When In2 Se3 Zr1 (space group #11) is calculated with DFT-r2SCAN, the mean atomic volume is 29 Å^3/atom.
We ran DFT-r2SCAN on N2 Ti4 Zn1 (space group #63) and found that its mean atomic volume is 12 Å^3/atom.
When N3 Y2 Zr1 (space group #164) is calculated with DFT-PBEsol, the mean atomic volume is 13 Å^3/atom.
We ran DFT-r2SCAN on Fe1 Ir2 (space group #71) and found that its mean atomic volume is 14 Å^3/atom.
When Cu1 In1 Pr1 (space group #189) is calculated with r2SCAN+rVV10, the mean atomic volume is 22 Å^3/atom.
When Cu1 Hg1 Mn2 O6 (space group #2) is calculated with r2SCAN+U, the mean atomic volume is 11 Å^3/atom.
We ran DFT-r2SCAN on Sr3CaSi8 (space group R32) and found that its mean atomic volume is 23 Å^3/atom.
When brownmillerite-type Sr2In2O5 is calculated with r2SCAN+rVV10, the mean atomic volume is 15 Å^3/atom. In the lab, Sr2In2O5 (Ima2) shows a volume of 15.46 Å³/atom (diffraction).
When Al4 Mo1 (space group #8) is calculated with DFT-PBEsol, the mean atomic volume is 16 Å^3/atom.
We ran r2SCAN+rVV10 on La4Pt2Bi (space group I-42d) and found that its mean atomic volume is 30 Å^3/atom.
When C1 Co6 Pa2 (space group #225) is calculated with revTPSS, the mean atomic volume is 12 Å^3/atom.
We ran DFT-r2SCAN on Ge2 H1 N3 (space group #36) and found that its mean atomic volume is 12 Å^3/atom.
When thortveitite-type Ca2As2O7 (space group #12) is calculated with PBE0, the mean atomic volume is 14 Å^3/atom.
When Li3 Mg1 Zn1 (space group #160) is calculated with DFT-r2SCAN, the mean atomic volume is 17 Å^3/atom.
When Ga9 Mg2 Pr3 (space group #71) is calculated with DFT-r2SCAN, the mean atomic volume is 20 Å^3/atom.
When O11 Si4 V2 (space group #2) is calculated with r2SCAN+U, the mean atomic volume is 12 Å^3/atom.